{"compound": "NbMoS₄ (niobium molybdenum sulfide)", "space_group": "P-6m2, No. 187", "system": "neutral Mo on the Nb site, 24-atom cell, from the pure elements", "method": "optB88-vdW", "remark": "doubtful: it includes the strain energy of another functional's geometry", "defect formation energy [eV]": 0.38}
{"compound": "ordered Zr₀.₄Ti₀.₆N", "space_group": "R-3m, No. 166", "system": "Sn atom occupying a Ti lattice site (site 1 of 2), 1 in 12", "method": "r2SCAN meta-GGA", "DOS within ~0.4 eV of EF [states/eV per atom]": 0.400}
{"compound": "Hf₃S₅Te", "space_group": "R3, No. 146", "system": "isolated sheet, 1 layer", "method": "DFT-LDA", "remark": "doubtful: it includes the strain energy of another functional's geometry", "E_f [eV per atom]": -1.49}
{"compound": "ordered InSe₀.₅S₀.₅", "space_group": "Cm, No. 8", "system": "isolated sheet, 1 layer", "method": "revPBE+D3(BJ)", "remark": "doubtful", "VBM depth below vacuum [eV]": 6.03}
{"compound": "SnGeSi₄O₁₂", "space_group": "C2, No. 5", "method": "DFT (PBEsol)", "remark": "doubtful", "mh* (harmonic average over directions) [mₑ]": 3.760}
{"compound": "delafossite copper indium oxide", "system": "(11-20)-oriented surface, 6.6 Å film", "method": "revPBE", "calculated electronic band gap [eV]": 0.43}
{"compound": "BiSbS₃", "space_group": "Pnma, No. 62", "system": "isolated sheet, 2 layers", "method": "PBE+D3(BJ)", "mean nearest-neighbor separation [Å]": 2.585, "thickness between the outermost atoms [Å]": 10.51, "mean interlayer distance [Å]": 5.636}
{"compound": "calcium chromate(VI)", "space_group": "I4₁/amd, No. 141", "method": "PBEsol+U", "average volume per atom [Å³/atom]": 13.5, "observed": "volume = 13.89 Å³/atom (diffraction)"}
{"compound": "V-Mn compound V₃Mn", "space_group": "Cmmm, No. 65", "method": "SevenNet-0 (machine-learned potential)", "remark": "doubtful: it relaxed to a cell whose proportions differ from the given one's by over 8%", "E_f [eV per atom]": -0.11}
{"compound": "Sb₂SeTe₂", "space_group": "Pm, No. 6", "system": "isolated sheet, 1 layer", "method": "HSE06@PBE", "remark": "doubtful", "VBM depth below vacuum [eV]": 5.26}
{"compound": "CuPt-ordered Ga₀.₅Al₀.₅As", "system": "(11-20)-oriented surface, 8.1 Å film", "method": "DFT-LDA", "remark": "doubtful: it includes the strain energy of another functional's geometry", "γ_surf [J m⁻²]": 0.83}
{"compound": "zirconium(IV) silicate", "space_group": "I-4m2, No. 119", "system": "(100)-oriented surface, 7.5 Å film", "method": "DFT (PBE)", "γ_surf [J m⁻²]": 0.60}